Simulation summary

When Mg2CoWO6 (magnesium cobalt tungsten oxide) in R3 is calculated with HSE03, the theoretical largest E_g near the Fermi energy is 3.289 eV, the theoretical highest occupied to lowest unoccupied eigenvalue gap is 3.289 eV and the largest atomic spin magnetic moment is 2.653 Bohr magnetons.
We ran HSE on KLi2Sb (potassium lithium antimonide) in R3m and found that its theoretical largest E_g near the Fermi energy is 0.974 eV and its theoretical highest occupied to lowest unoccupied eigenvalue gap is 0.974 eV.
We ran HSEsol on a vanadium-on-Cu substitution in chalcopyrite GaCuTe2 (site fraction 1/10) (remark: doubtful) and found that its theoretical largest E_g near the Fermi energy is 0.680 eV. In the lab, undoped GaCuTe2 (chalcopyrite, I-42d) shows a band gap of 1.18 eV.
We ran CAM-B3LYP on Si35C34O in P3 and found that its theoretical largest E_g near the Fermi energy is 3.092 eV.
When the point defect Al_Ge in a sheet of GeS (site fraction 1/16) is calculated with r²SCAN, the theoretical largest E_g near the Fermi energy is 1.525 eV and the theoretical highest occupied to lowest unoccupied eigenvalue gap is 0.948 eV.
When the neutral point defect I_i in KGeO6I in P312 (supercell of 54 atoms) is calculated with r²SCAN+rVV10 (remark: doubtful: the moment doesn't fit the electron count, so bands are partly filled on this k-mesh), the theoretical largest E_g near the Fermi energy is 1.713 eV and the theoretical highest occupied to lowest unoccupied eigenvalue gap is 0.000 eV.
When the point defect Cd_Al in AlBNP in R3m (site fraction 1/13) is calculated with HSE06+D3(BJ), the theoretical largest E_g near the Fermi energy is 1.529 eV and the theoretical highest occupied to lowest unoccupied eigenvalue gap is 0.000 eV.
When MoSSe in P3m1 is calculated with DD-RSH-CAM, the theoretical largest E_g near the Fermi energy is 1.052 eV and the theoretical highest occupied to lowest unoccupied eigenvalue gap is 1.052 eV. As measured, MoSSe (Janus 1H monolayer, P3m1) has an optical gap of 1.75 eV (monolayer, 77 K, photoluminescence).
We ran HSE on a neutral P vacancy (next to 3 Al and 1 In) in InAlPAs in P1 (32-atom cell) and found that its theoretical largest E_g near the Fermi energy is 0.622 eV, its theoretical highest occupied to lowest unoccupied eigenvalue gap is 0.478 eV, its total spin moment m_s of the cell is 1 Bohr magnetons and its largest atomic spin magnetic moment is 0.118 Bohr magnetons.
When the neutral point defect Ga_Al in Al2Ga3N2P3 in I-4m2 (supercell of 50 atoms) is calculated with r²SCAN, the theoretical largest E_g near the Fermi energy is 0.359 eV and the theoretical highest occupied to lowest unoccupied eigenvalue gap is 0.359 eV.
We ran HSE on the neutral point defect Bi_La in Rb2LaBiSe4 (rubidium lanthanum bismuth selenide) in P2/m (supercell of 32 atoms) and found that its theoretical largest E_g near the Fermi energy is 2.261 eV and its theoretical highest occupied to lowest unoccupied eigenvalue gap is 2.261 eV.
When a vanadium-on-Mo substitution in majindeite (Mo3Mg2O8) (site fraction 1/6) is calculated with r²SCAN (remark: doubtful: the cells may differ in a second way, such as a distortion that only some of them made, so their differences needn't come from the stated change), the theoretical largest E_g near the Fermi energy is 0.373 eV and the theoretical highest occupied to lowest unoccupied eigenvalue gap is 0.373 eV.
We ran GGA-PBEsol on the point defect Bi_Sb in Ca4Sb2S in I-42d (site fraction 1/8) and found that its theoretical largest E_g near the Fermi energy is 0.956 eV and its theoretical highest occupied to lowest unoccupied eigenvalue gap is 0.956 eV.
We ran HSE on Lu substituting for In in zinc-blende InP in F-43m (1 in 16) and found that its theoretical largest E_g near the Fermi energy is 1.566 eV and its theoretical highest occupied to lowest unoccupied eigenvalue gap is 1.566 eV. As measured, undoped InP (zinc blende, F-43m) has a band gap of 1.34 eV (300 K).
We ran r²SCAN on the point defect Na_Pb (site 2 of 7) in Pb7S3Se3Te in Cm (site fraction 1/21) and found that its theoretical largest E_g near the Fermi energy is 0.766 eV and its theoretical highest occupied to lowest unoccupied eigenvalue gap is 0.000 eV.
We ran GGA-PBEsol on tetragonal SrTiO3 in I4/mcm and found that its theoretical largest E_g near the Fermi energy is 1.920 eV and its theoretical highest occupied to lowest unoccupied eigenvalue gap is 1.920 eV. As measured, SrTiO3 (I4/mcm) has a band gap of 3.2 eV (single crystal, 4.2 K, spectroscopic ellipsometry).